Within DFT-r2SCAN, B2 cobalt aluminide (ε_biax = +2.25% in the (111) plane) is found to have a volume of 11.7 Å³ per atom.
Within DFT (LDA), HfSiC2 (space group P-4m2) (-1% uniaxial strain along [100]) is found to have a volume of 12.7 Å³ per atom.
TaVSi (space group P3m1, No. 156) was studied in DFT-r2SCAN, where its volume equals 15.8 Å³ per atom.
beta-MoB (space group Cmcm) was studied in PET-OMAD-S (machine-learned potential), where its volume equals 10.2 Å³ per atom. Experiment gives MoB (I41/amd) a volume of 10.23 Å³/atom (diffraction).
Ga2InN3 (space group I-4m2, No. 119) was studied in DFT-r2SCAN, where its volume equals 12.7 Å³ per atom.
O3-NaRhO2 (space group R-3m) was studied in DFT-PBE, where its volume equals 11.3 Å³ per atom. Measurements on it find a volume of 10.75 Å³/atom (diffraction).
InGaN2 (space group R-3m) was studied in SevenNet-l3i5 (machine-learned potential), where its volume equals 11.4 Å³ per atom.
Within DFT-PBE, dicalcium nitride (Ca2N) (space group R-3m, No. 166) (at 3 gigapascals) is found to have a volume of 22.0 Å³ per atom. Experiment gives Ca2N (R-3m) at ambient pressure a volume of 24.02 Å³/atom (298 K, diffraction).